DFT results

When monoclinic Mo2Sb3 [C2/m] is calculated with r²SCAN, the volume is 21 Å³/atom.
When tetragonal AgAlBa4 [P4/mmm] is calculated with r2SCAN+rVV10, the volume is 44 Å³/atom.
We ran r²SCAN on tetragonal Ca2MgNiSr [P4/mmm] and found that its volume is 32 Å³/atom.
When ICl3 [P-1] is calculated with r2SCAN+rVV10, the volume is 30 Å³/atom. In experiments on it, the volume is 29.24 Å³/atom (123 K, diffraction).
We ran r²SCAN on tetragonal Ni2PtW [I-4m2] and found that its volume is 13 Å³/atom.
We ran r2SCAN+rVV10 on orthorhombic AuBr3Cs4 [Cmmm] and found that its volume is 47 Å³/atom.
When triclinic Cl6K2MnSn [P-1] is calculated with r2SCAN+U+rVV10, the volume is 28 Å³/atom.
We ran r2SCAN+rVV10 on Rb2InHCl6 [Cm] and found that its volume is 27 Å³/atom.
When tetragonal Ge3InPt4Y2 [P-4m2] is calculated with r²SCAN, the volume is 19 Å³/atom.
When orthorhombic Au2ScY3 [Pmc21] is calculated with r²SCAN, the volume is 25 Å³/atom.
We ran r²SCAN on orthorhombic In5La6Y [Cmmm] and found that its volume is 32 Å³/atom.
We ran r2SCAN+rVV10 on Li3Ba2HgSb4 [P-4m2] and found that its volume is 27 Å³/atom.
When K2CeMgS4 [P2/m] is calculated with r2SCAN+rVV10, the volume is 25 Å³/atom.
We ran r2SCAN+U+rVV10 on trigonal Cl6CrLiTl2 [P-3m1] and found that its volume is 24 Å³/atom.
When triclinic Ag4Mg5Zn2 [P-1] is calculated with r²SCAN, the volume is 18 Å³/atom.
When tetragonal B2Co2N3Y3 [I4/mmm] is calculated with r²SCAN, the volume is 12 Å³/atom.
We ran r²SCAN on tetragonal CuMnRbS2 [I-4m2] and found that its volume is 21 Å³/atom.
When tetragonal H2O5Pa2Rb3 [I4/mmm] is calculated with r²SCAN, the volume is 19 Å³/atom.
We ran r²SCAN on orthorhombic B2FrO6Ta [Pmn21] and found that its volume is 15 Å³/atom.
When hexagonal Ag9In13Sr4 [P-6m2] is calculated with r²SCAN, the volume is 25 Å³/atom.
We ran r2SCAN+rVV10 on orthorhombic Bi3CsSe5 [Pnma] and found that its volume is 32 Å³/atom. As measured, Bi3CsSe5 (Pnma) has a volume of 32.86 Å³/atom (293 K, diffraction).
We ran r²SCAN on monoclinic Pd6PtTa2 [C2/m] and found that its volume is 15 Å³/atom.
We ran r²SCAN on rhombohedral holmium [R-3m] and found that its volume is 31 Å³/atom. As measured, Ho (P63/mmc) has a volume of 31.12 Å³/atom (diffraction).
When Ni2Pt5Ga [Pbam] is calculated with r²SCAN, the volume is 14 Å³/atom.
When trigonal Au2Mg7 [P-3m1] is calculated with r²SCAN, the volume is 20 Å³/atom.
When TbO(OH) [P21/m] is calculated with r²SCAN, the volume is 11 Å³/atom.
When Cs3Pr2DyS6 [C2/m] is calculated with r2SCAN+rVV10, the volume is 30 Å³/atom.
We ran r2SCAN+rVV10 on C4H10I3NOPb [P212121] and found that its volume is 14 Å³/atom. When C4H10I3NOPb (P212121) is measured, the volume is 14.70 Å³/atom (100 K, diffraction).
We ran r2SCAN+rVV10 on triclinic C13H14N2O5S [P-1] and found that its volume is 10 Å³/atom.
We ran r²SCAN on tetragonal Co4MgSc5 [P4/mmm] and found that its volume is 17 Å³/atom.
When orthorhombic Cs2F5RbSr [Immm] is calculated with r²SCAN, the volume is 24 Å³/atom.
When SrY5 [Amm2] is calculated with r²SCAN, the volume is 36 Å³/atom.